Calculated properties

| Formula | Space group | Case | Functional | Average volume per atom [Å3/atom] | experiment |
|---|---|---|---|---|---|
| CaAl₂F₈ | #21 | - | HSE | 15.1 | - |
| Sc₂Os₃Al | #194 | - | r²SCAN | 16.5 | - |
| SnICl | #31 | - | r2SCAN+rVV10 | 31.7 | - |
| ZrCo₃B₂ | #191 | - | r²SCAN | 10.2 | volume 10.39 Å³/atom (diffraction) |
| SrPdTl₂ | #63 | - | r²SCAN | 25.8 | volume 25.20 Å³/atom (273 K, diffraction) |
| Ba₂LuBiO₆ | #87 | - | GGA-PBE | 15.9 | - |
| monoclinic Cd(OH)₂ | - | - | r2SCAN+D4 | 9.9 | volume 9.85 Å³/atom (diffraction) |
| LiYS₂ | #8 | spin-paired calculation | r²SCAN | 20.8 | - |
| Mg₂NbN₃ | #36 | - | HSE | 13.0 | - |
| ideal β-cristobalite BeF₂ | - | - | HSE | 15.1 | BeF2 (P6222): volume 12.43 Å³/atom (diffraction) |
| Rb2CuAlCl6 | C2 | - | GGA-PBE | 37.0 | - |
| CsTl₄F₅ | #166 | - | r²SCAN | 22.6 | - |
| Rb₂SnBr₅Cl | #107 | - | r2SCAN+rVV10 | 32.2 | - |
| Rb₂MgHgF₆ | #225 | - | PBE0 | 15.9 | - |
| Mg₂PtZnIn₂ | #22 | - | GGA-PBE | 20.1 | - |
| YZnAlSi₂ | #156 | - | r²SCAN | 19.8 | - |